First-principles data

DFT-PBEsol predicts that AlGaB4N6 (space group Pm) (1 + 1 superlattice) has a cell volume per atom of 7.5 Å³/atom.
DFT-r2SCAN gives Al2SbAs (space group P-4m2) (1 + 1 superlattice) a cell volume per atom of 26.1 Å³/atom.
DFT-PBEsol gives MnCoPtNi (space group P4mm, no. 99) a cell volume per atom of 12.3 Å³/atom.
PET-OMat-S+D3(BJ) (machine-learned potential) predicts that In3GaTeSeS2 (space group P3m1) (2 + 2 superlattice) has a cell volume per atom of 28.0 Å³/atom.
DFT-PBEsol predicts that TaW2 (space group Fmmm) has a cell volume per atom of 16.2 Å³/atom.
PET-OMat-S (machine-learned potential) gives Pb$_2$Sn$_2$S$_2$TeSe (space group Pm, no. 6) (SL with (m, n) = (1, 1)) a cell volume per atom of 29.1 Å³/atom.
SevenNet-l3i5 (machine-learned potential) gives Zn$_2$SeS (space group Pmn2$_1$, no. 31) a cell volume per atom of 22.0 Å³/atom.
PET-MAD-S 1.6 (machine-learned potential) gives sinoite (Si$_2$N$_2$O) a cell volume per atom of 11.9 Å³/atom. As measured, it has a volume of 11.81 Å³/atom (diffraction).